Simulation summary

wurtzite GaN (P63mc) (-1% uniaxial strain along [1-100]) was studied in PET-MAD-S 1.6 (machine-learned potential), where its cell volume per atom equals 11.3 Å³/atom. Experiment gives unstrained GaN (P63mc) a volume of 11.52 Å³/atom (diffraction). Sr4Bi3 (I-43d) (-1.2% uniaxial strain along [111]) was studied in DFT (PBEsol), where its cell volume per atom equals 36.0 Å³/atom. Experiment gives unstrained Sr4Bi3 (I-43d) a volume of 36.81 Å³/atom (diffraction). ZnAl (Cmmm) was studied in DFT (PBEsol), where its cell volume per atom equals 15.9 Å³/atom. Within DFT (r2SCAN), B2NAs (P3m1) is found to have a cell volume per atom of 9.8 Å³/atom.